DFT results

Calculations on rock-salt cadmium oxide (uniaxial [001] strain of -1.6%) with LDA (remark: without LO-TO splitting) yield a highest phonon wavenumber at q = 0 (without LO–TO splitting) of 337 1/cm. When unstrained CdO (rocksalt, Fm-3m) is measured, the highest zone-centre phonon is 262 cm⁻¹ (infrared measurements).
Calculations on barium nickel copper arsenide (Ba$_2$NiCuAs$_2$) in #187 with r²SCAN+rVV10 yield a density of states within about 0.2 eV of the Fermi energy of 0.512 states/eV per atom.
Calculations on ZnSn2 in Fm-3m with PBEsol yield an elastic constant C$_{11}$ of 78.61 GPa, an elastic constant C$_{12}$ of 45.82 GPa, an elastic constant C$_{44}$ of -3.63 GPa, a free-carrier plasma energy averaged over all directions of 7.436 eV and a (ρλ)_avg over directions of 11.06 10⁻¹⁶ Ω m².
With MACE-MPA-0 (machine-learned potential), we obtain for sodium manganese selenide (NaMnSe$_2$) in #119 an atomic volume of 24.0 Å³ per atom.